First-principles data

* kawazulite (Bi₂Te₂Se), 2D sheet, 2-layer slab: r²SCAN+D3(BJ) CBM effective mass 0.10 m_0
* Au3In3Sb2 [Pmm2]: PBEsol theoretical VBM–CBM gap 0.00 eV
* WMoS₂Se₂ [No. 8], 2D sheet, 1L: PBE+D3(BJ) (remark: doubtful) IP 5.27 eV
* HfNbS₄ [No. 164], bismuth substitutional on sulfur (next to 3 Nb), 25% Bi doping: LDA density of states N(E) averaged over approximately EF ± 0.4 eV 0.422 states/eV per atom
* NaAg2Al3O6 [C2/m]: r²SCAN+D4 volume per atom 10.1 Å³/atom
* (112̄0)-oriented ZnSiP₂ surface [No. 160], 7.6 Å thin film: PBE IP 5.31 eV
* NiAs-type BaO [No. 194], neutral oxygen vacancy defect, Ba-rich case, periodic cell with 36 atoms: MACE-MPA-0 (machine-learned potential) formation energy E_f 0.33 eV
* In₃Ga₂P₄As [No. 160]: PET-OMAD-S (machine-learned potential) formation energy from the elements -0.23 eV per atom
* Ga₂TeSe [No. 164]: PBE+D3(BJ) unit cell dimension a 3.935 angstrom, c 16.28 angstrom
* (112̄0)-oriented ScV₂N₂Br surface [No. 187], 9.4 Å thin film: PBE density of states N(E) averaged over approximately EF ± 0.2 eV 0.685 states/eV per atom
* (010)-oriented CrFeTe₂ surface [No. 44], 17.1 Å thin film: LDA total magnetic moment per atom 1.54 μB/atom
* ScInAl4N6 [Cm]: PBE unit cell dimension a 5.661 angstrom, length of lattice vector b 9.846 angstrom, c 5.153 angstrom, density ρ 4.067 g/cm³, average nearest-neighbor distance 1.943 angstrom, mean separation ⟨d⟩ between scandium and its 4 closest neighbors 2.128 angstrom
* (112̄0)-oriented MgZnO₂ surface [No. 166], 4.5 Å thin film: HSE06@PBE theoretical VBM–CBM gap 1.98 eV; vs experiment: MgZnO2 (alloy, P63mc): band gap = 4.5 eV (film)
* A15 V3Ge [Pm-3n], neutral Ge vacancy, 32-atom cell: LDA (remark: doubtful: the average over energy may be far from the value at the Fermi level itself, and can even change the other way) density of states N(E) averaged over approximately EF ± 0.4 eV 1.290 states/eV per atom
* TaNbAsP [Imm2], (010) surface, 5.1 Å film: PBEsol density of states N(E) averaged over approximately EF ± 0.2 eV 0.974 states/eV per atom
* InGaAl2O6 [Cm]: PBE CBM effective mass 0.28 m_0